Simulation summary

PET-OMAD-S (machine-learned potential) predicts that chalcopyrite LiGaTe2 (I-42d) has a volume per atom of 29.3 Å3/atom.
DFT (PBEsol) gives LaZn (Pm-3m) a volume per atom of 25.1 Å3/atom. In experiments on it, the volume is 26.37 Å³/atom (diffraction).
PET-OMAD-S (machine-learned potential) predicts that Be2C (#225) has a volume per atom of 6.7 Å3/atom. Measurements on Be2C (Fm-3m) find a volume of 6.77 Å³/atom (diffraction).
MACE-MPA-0 (machine-learned potential) gives B2 PdCu (#221) ([110] axis strained uniaxially by +2%) a volume per atom of 13.9 Å3/atom. When unstrained PdCu (Pm-3m) is measured, the volume is 13.34 Å³/atom (diffraction).
DFT (PBEsol) gives TlYTe2 (#166) a volume per atom of 32.9 Å3/atom.
DFT (PBEsol) gives NbTaRuC (P-6m2) a volume per atom of 13.5 Å3/atom.
RPBE gives tetragonal PdO (P42/mmc) (at 5 GPa) a volume per atom of 12.9 Å3/atom. As measured, PdO (P42/mmc) at ambient pressure has a volume of 12.23 Å³/atom (diffraction).
SevenNet-0 (machine-learned potential) predicts that AuAg2Sn (#156) has a volume per atom of 20.3 Å3/atom.
DFT (PBE) predicts that O3-NaRhO2 (biaxial ε_∥ = +2%, (11-20) plane) has a volume per atom of 11.6 Å3/atom. In experiments on unstrained NaRhO2 (R-3m), the volume is 10.75 Å³/atom (diffraction).
DFT (r2SCAN) gives Ga3Pt (#223) a volume per atom of 15.6 Å3/atom.
MACE-MPA-0 (machine-learned potential) gives NbMo (#129) (SL with (m, n) = (4, 4)) a volume per atom of 16.9 Å3/atom.
DFT (PBE) gives B4 MgSe (at 1.5 gigapascals) a volume per atom of 26.6 Å3/atom.
DFT (LDA) predicts that rock-salt CaS (at 2 gigapascals) has a volume per atom of 21.0 Å3/atom. Measurements on CaS (Fm-3m) at ambient pressure find a volume of 23.03 Å³/atom (diffraction).
DFT (PBEsol) gives Ge2SiC (#115) (biaxial ε_∥ = +1.5%, (001) plane) a volume per atom of 16.6 Å3/atom.
AM05 gives half-Heusler TiCoSb (F-43m) (at 8 GPa) a volume per atom of 15.7 Å3/atom.
DFT (LDA) predicts that ordered Ga0.25Al0.75As (#160) has a volume per atom of 22.3 Å3/atom.